First-principles data

Crystal  Symmetry  Case  Method  Remark  Result  experimental value
tetragonal SrCdO2  P4/mmm, no. 123  -  SCAN  -  computed E_g 0.00 eV  -
tetragonal PbTa2O6 (lead metatantalate)  P4/mmm, no. 123  [001] axis strained uniaxially by +2.25%  HSE06+BSE  -  refractive index at 589 nm including excitonic effects 2.509  -
trigonal BAl3N2As2  P3m1, no. 156  -  DFT-HSE06  -  N(E) within ~0.2 eV of E_F 0.095 states/eV per atom  -
orthorhombic LaCeIr2Ga6  Amm2, no. 38  -  OFR2  -  cell volume per atom 19.0 Å3/atom  -
monoclinic Zr2CoSi2  C2/m, no. 12  [100] axis strained uniaxially by -1%  PET-OMat-S (machine-learned potential)  -  cell volume per atom 16.0 Å3/atom  -
Heusler HfPd2Sn  -  -  MACE-MPA-0 (machine-learned potential)  -  isotropic aggregate V_P 4.128 km s⁻¹; polycrystalline transverse sound velocity 1.862 km s⁻¹; Debye temperature from elastic wave velocities 238.6 K  HfPd2Sn (I4/mmm): Debye temperature = 171 K (polycrystal, calorimetric, T³ term of the low-temperature specific heat)
wurtzite ZnTe  P63mc  +1.2% biaxial strain in the (0001) plane  DFT-r2SCAN  -  computed lowest direct band-gap energy E_dir 1.793 eV  ZnTe (P63mc): band gap = 2.3 eV (nanostructure, micro-photoluminescence of single nanowires at room temperature)
cubic ZrCoZnIn  F-43m, no. 216  -  DFT-PBEsol  -  N(E) within ~0.4 eV of E_F 0.517 states/eV per atom  -
tetragonal V4GaSi  P4/mmm, no. 123  -  DFT-HSE06  -  B_0 195 GPa  -
RuRhPt2  P4/mmm  -  DFT (LDA)  -  formation energy per atom 0.05 eV per atom  -
monoclinic Ba2CdB2O6  C2/m, no. 12  ε = +3% along [010], all other strain components zero  G0W0+BSE  -  refractive index at 589 nm including excitonic effects 1.869  -
SbAsP6  R3  -  TASK  doubtful  harmonic average of the effective mass of holes over crystal directions 1.470 m_0  -
Mg2Zn3Te5  Imm2  -  PET-OMAD-S (machine-learned potential)  -  cell volume per atom 30.0 Å3/atom  -
hexagonal Sc3Cu2Sn3  P-62m, no. 189  -  DFT-PBEsol  -  N(E) within ~0.2 eV of E_F 0.656 states/eV per atom; Voigt–Reuss–Hill shear modulus 47.88 GPa; Young's modulus (Voigt–Reuss–Hill average) 119.0 GPa; stiffness matrix element C11 136.1 GPa; stiffness matrix element C12 38.78 GPa; stiffness matrix element C13 60.88 GPa  -
tetragonal NiO (nickel(II) oxide)  P42/mmc, no. 131  -  DFT-r2SCAN  -  stiffness matrix element C33 495.2 GPa; stiffness matrix element C44 42.68 GPa; maximum zone-centre vibrational frequency of the computational cell 704.6 cm^-1; ν_VRH 0.372; isotropic aggregate V_P 6.794 km s⁻¹; polycrystalline transverse sound velocity 3.068 km s⁻¹  NiO (Fm-3m): longitudinal speed of sound = 6.6 km/s (293 K), transverse speed of sound = 3.68 km/s (293 K); NiO (trigonal, R-3m): Poisson's ratio = 0.278 (single crystal, 296 K, Hill average from single-crystal constants, ultrasonic pulse)
rhombohedral B2NP  R3m, no. 160  -  GFN1-xTB (tight binding)  without LO-TO splitting  maximum zone-center phonon frequency (no LO-TO splitting) 1011 cm^-1  -